Computed values

compound & symmetry & system & method & remark & result & experimental value \\
\hline
double perovskite Ba2ScNbO6 & - & - & DFT (r2SCAN) & doubtful: two programs disagree under PBEsol & low-frequency dielectric constant 47.3 & Ba2ScNbO6 (phase not stated): static permittivity 35.7 (ceramic, microwave) \\
Ga2Se2Te & R3m & - & optB88-vdW & without LO-TO splitting & highest Γ-point phonon frequency 221 cm-1 & - \\
LaSc3N4 & P-43m & - & DFT (PBEsol) & - & volume 15.8 Å³ per atom & - \\
Y4Au3Li & P4/mmm & -1.2% (001) biaxial strain & DFT-LDA & - & volume 22.0 Å³ per atom & - \\
NaGdSe2 & R-3m & -1.6% biaxial strain in the (0001) plane & PBEsol0 & - & maximum local spin moment 7.028 μ_B; strain energy 4.276 meV atom⁻¹; avg. in-plane stress (+ = tension) -1.712 GPa & - \\
Al3BP3As & Pmm2 & -0.5% biaxial strain in the (001) plane & ωB97X & - & calculated E_g^dir 6.137 eV & - \\
GaP & P4_2/mnm & - & PET-OMat-S+D3(BJ) (machine-learned potential) & - & volume 21.3 Å³ per atom & GaP (F-43m): volume 20.24 Å³/atom (diffraction) \\
Sr2ScTaO6 & P4/mmm & - & DFT (r2SCAN) & doubtful & directional harmonic mean hole mass ⟨1/m_h*⟩⁻¹ 0.794 m_0 & - \\